DFT results

| crystal | symmetry | case | theory | result | measured |
|---|---|---|---|---|---|
| W3MoS8 | Pmm2 | neutral S vacancy (site 3 of 4), 24-atom cell | LDA | calculated largest eigenvalue gap in the neighborhood of the Fermi level 0.377 eV; calculated energy gap between occupied and unoccupied states 0.377 eV | Mo0.25W0.75S2 (alloy, P63/mmc): optical gap = 1.9 eV (1 layer, reflectance contrast at room temperature) |
| Mg3Zn5O8 | P3m1 | neutral O vacancy (site 7 of 8), 48-atom cell | PBEsol | calculated largest eigenvalue gap in the neighborhood of the Fermi level 1.463 eV; calculated energy gap between occupied and unoccupied states 1.463 eV | - |
| W2MoS6 | Cm | neutral W-on-S antisite (site 2 of 6), 36-atom cell | r2SCAN+rVV10 | calculated largest eigenvalue gap in the neighborhood of the Fermi level 0.584 eV; calculated energy gap between occupied and unoccupied states 0.584 eV | - |
| wurtzite CdTe | - | with +1.6% equibiaxial strain applied parallel to (0001) | LDA | calculated largest eigenvalue gap in the neighborhood of the Fermi level 0.528 eV; calculated energy gap between occupied and unoccupied states 0.528 eV | CdTe (wurtzite, P63mc): band gap = 1.53 eV (nanostructure, micro-photoluminescence) |
| B3 ZnO | - | O_i^0, 32 atoms/cell | HSE06@PBE | calculated largest eigenvalue gap in the neighborhood of the Fermi level 2.293 eV; calculated energy gap between occupied and unoccupied states 2.293 eV | undoped ZnO (zinc blende, F-43m): band gap = 3.27 eV |
| Co2AlO4 | Imma | - | HSEsol | calculated largest eigenvalue gap in the neighborhood of the Fermi level 3.019 eV; calculated energy gap between occupied and unoccupied states 3.019 eV; maximum atom-resolved spin moment 2.664 Bohr magnetons | - |
| Sn2GeSi7 | Imm2, #44 | - | HSE06 | calculated largest eigenvalue gap in the neighborhood of the Fermi level 0.495 eV; calculated energy gap between occupied and unoccupied states 0.495 eV | - |
| Cu4InGa3O8 | P2/m, #10 | - | HSE03 | calculated largest eigenvalue gap in the neighborhood of the Fermi level 1.907 eV; calculated energy gap between occupied and unoccupied states 1.907 eV | - |
| Al3BN4 | Cmc21, #36 | Zn_Al (site 2 of 2), 1-in-18 replacement | B3LYP | calculated largest eigenvalue gap in the neighborhood of the Fermi level 4.493 eV; calculated energy gap between occupied and unoccupied states 0.870 eV; net spin magnetization integrated over the cell 1 Bohr magnetons; maximum atom-resolved spin moment 0.154 Bohr magnetons | - |
| MgCdZn4O6 | Cm | - | HSEsol | calculated largest eigenvalue gap in the neighborhood of the Fermi level 2.272 eV; calculated energy gap between occupied and unoccupied states 2.272 eV | - |
| ceria (CeO2) | - | - | HSE06 | calculated largest eigenvalue gap in the neighborhood of the Fermi level 3.602 eV; calculated energy gap between occupied and unoccupied states 3.602 eV | band gap = 3.2 eV (bulk) |
| Al2PAs | P3m1, #156 | - | HSE06 | calculated largest eigenvalue gap in the neighborhood of the Fermi level 2.320 eV; calculated energy gap between occupied and unoccupied states 2.320 eV | - |